Calculations on NiTaF6 (Fm-3m) with r2SCAN meta-GGA yield a computed bandgap energy of 0.00 eV.
With PBE0, we obtain for monoclinic TeSe$_{2}$ (C2/m) ((100) in-plane biaxial strain of -3%) a computed bandgap energy of 1.72 eV.
With TPSS, we obtain for KYSSe (R3m) a computed bandgap energy of 2.17 eV.
Calculations on BiTiLaO6 (P312) (on the lattice of LaZrBiO6) with r2SCAN meta-GGA yield a computed bandgap energy of 1.83 eV.
Calculations on orthorhombic calcium zinc oxide (CaZn$_{5}$O$_{6}$) (C222) with HSE06 hybrid DFT yield a computed bandgap energy of 2.89 eV.
Calculations on LuSc2InN4 (P4/mmm) with HSE06 hybrid DFT yield a computed bandgap energy of 1.43 eV.
With DSH, we obtain for Fr2NbSeCl5 (I4mm) a computed bandgap energy of 4.14 eV.
Calculations on orthorhombic LaCo$_{3}$Pd$_{2}$ intermetallic (Cmmm) (uniaxial [010] strain of -1%) with HISS yield a computed bandgap energy of 0.00 eV.
Calculations on tetragonal CaNiSn$_{3}$ intermetallic (I4mm) with DFT-LDA yield a computed bandgap energy of 0.00 eV.
With TPSSh, we obtain for Ba2LaRuO6 (P-1) (+0.5% biaxial strain in the (100) plane) (remark: not the ground state) a computed bandgap energy of 1.47 eV.
Calculations on rhombohedral BiSbAs$_{2}$ (R3m) (uniaxial [1-100] strain of +0.5%) with HSEsol yield a computed bandgap energy of 0.00 eV.
Experimentally, WSi2 (hexagonal, P6222) has a band gap of 0.4 eV (film, resistivity vs temperature). With sX-LDA, we obtain for C40 WSi$_{2}$ (uniaxial [1-100] strain of +1%) a computed bandgap energy of 0.22 eV.
With GW (G0W0@r²SCAN), we obtain for MgGaAlO4 (R3m) a computed bandgap energy of 5.50 eV.
With HSE06 hybrid DFT, we obtain for tetragonal V$_{4}$Rh$_{4}$Ga$_{2}$BiSb (I-4) (constrained to the Nb$_{4}$Rh$_{4}$Ga$_{2}$BiSb lattice) a computed bandgap energy of 1.17 eV.
As measured, BaF2 (Fm-3m) has a band gap of 10.6 eV (probably a direct gap, at 298 K, by two-photon absorption). With r2SCAN meta-GGA, we obtain for cubic BaF$_{2}$ a computed bandgap energy of 7.41 eV.
With DFT-LDA, we obtain for triclinic SbCl$_{2}$Br (P1) a computed bandgap energy of 1.63 eV.
With r²SCAN+SOC, we obtain for tetragonal Cu$_{3}$In$_{3}$SiSe$_{8}$ (P-4) (constrained to the Cu$_{3}$Ga$_{3}$SiSe$_{8}$ lattice) a computed bandgap energy of 0.86 eV.
Experiment gives Al0.25Ga0.75N (alloy, amorphous) an optical gap of 4.1 eV (film, from transmission cutoff near 300 nm, UV-visible transmission). Calculations on rhombohedral gallium aluminum nitride (Ga$_{3}$AlN$_{4}$) (R3m) with vdW-DF-cx yield a computed bandgap energy of 2.08 eV.
With GW (G0W0@r²SCAN), we obtain for monoclinic potassium sodium thallium iodide (KNaTl$_{2}$I$_{4}$) (P2/m) (uniaxial strain ∥ [100]: +3%, transverse dimensions constant) a computed bandgap energy of 4.51 eV.
With rev-vdW-DF2, we obtain for TiZr2Al (I4/mmm) a computed bandgap energy of 0.00 eV.
Calculations on trigonal AlBN$_{2}$ (P3m1) (at 10 gigapascals) with r2SCAN meta-GGA yield a computed bandgap energy of 4.84 eV.
Calculations on triclinic SnGe$_{3}$RuP$_{4}$ (P1) with DFT (PBEsol) yield a computed bandgap energy of 0.77 eV.
Calculations on tetragonal lanthanum cobalt aluminum silicide (La$_{2}$Co$_{2}$AlSi) (P4mm) with HISS yield a computed bandgap energy of 0.00 eV.
When AgO (P21/c) is measured, the band gap is 1.1 eV (upper end of a quoted experimental range). Calculations on tetragonal AgO with r²SCAN+rVV10 yield a computed bandgap energy of 0.23 eV.